Simulation summary

## LiC in I4₁/acd
MACE-MPA-0 (machine-learned potential) results
volume: 11.8 Å³/atom
lab value: LiC (Immm): volume = 11.99 Å³/atom (diffraction)

## zinc-blende SiGe in F-43m
GFN1-xTB (tight binding) results
volume: 23.1 Å³/atom

## Si₂CN₄ in Aea2
PET-OMAD-S (machine-learned potential) results
volume: 13.4 Å³/atom

## RuIr₂Co in C2/m, +1.6% isotropic strain within the (001) plane
MACE-MPA-0 (machine-learned potential) results
volume: 13.9 Å³/atom

## In₂SeS in P6̄m2, +3% isotropic strain within the (0001) plane
PBE+D3(BJ) results
volume: 28.7 Å³/atom

## γ-TiH in P4₂/mmc, at a pressure of 7.5 GPa
DFT (LDA) results
volume: 9.0 Å³/atom

## Ti₄Si₃Ge in P2/m, at a pressure of 10 GPa
DFT (LDA) results
volume: 13.3 Å³/atom

## Pb₆S₅Se in P3̄m1, -1.2% isotropic strain within the (0001) plane
PET-OMat-S (machine-learned potential) results
volume: 27.2 Å³/atom

## TiSi in Cmmm, +1.6% isotropic strain within the (010) plane
DFT-PBEsol results
volume: 14.2 Å³/atom

## AlBNP in P6̄m2, [112̄0] axis strained uniaxially by +3%
PET-OMat-S+D3(BJ) (machine-learned potential) results
volume: 14.3 Å³/atom

## TaNbN2 in P3m1, +2% uniaxial strain along [11-20]
rSCAN results
volume: 10.7 Å³/atom

## Pt5Ga3 in Cmmm, at 15 GPa
DFT-PBE results
volume: 14.3 Å³/atom
lab value: Pt5Ga3 (Cmmm) at ambient pressure: volume = 14.74 Å³/atom (diffraction)

## WS₂ in P6₃/mmc, [112̄0] axis strained uniaxially by -1.2%
PBE+D3(BJ) results
volume: 17.3 Å³/atom
lab value: unstrained WS2 (P63/mmc): volume = 17.68 Å³/atom (diffraction)

## Mg₃PtSe₂Te₂ in Pmmm
DFT-r2SCAN results
volume: 22.7 Å³/atom

## MgZnO₂ in P4/mmm, +1.5% isotropic strain within the (001) plane
WC results
volume: 9.7 Å³/atom

## anatase (TiO₂)
DFT-r2SCAN results
volume: 11.4 Å³/atom
lab value: volume = 11.36 Å³/atom (diffraction)

## ScB₃N₄ in P4̄3m
rSCAN results
volume: 7.8 Å³/atom

## LaScAl₂O₆ in P3̄m1
MACE-MPA-0+D3(BJ) (machine-learned potential) results
volume: 11.8 Å³/atom

## MgHgZn3S5 in R3m
PW91 results
volume: 22.3 Å³/atom

## K₂TiMoO₆ in Amm2
DFT-PBEsol results
volume: 12.5 Å³/atom

## YSc4N5 in R-3m
DFT-PBE results
volume: 12.1 Å³/atom

## CdO in Fm3̄m, at a pressure of 3 GPa
TPSS results
volume: 13.1 Å³/atom
lab value: CdO (Fm-3m) at ambient pressure: volume = 12.94 Å³/atom (diffraction)

## TiB in Pnma, -0.5% biaxial strain in the (001) plane
PET-OMat-S (machine-learned potential) results
volume: 10.6 Å³/atom
lab value: unstrained TiB (Pnma): volume = 10.67 Å³/atom (diffraction)

## EuAu4Pb6 in I-42m
PBE+U results
volume: 29.8 Å³/atom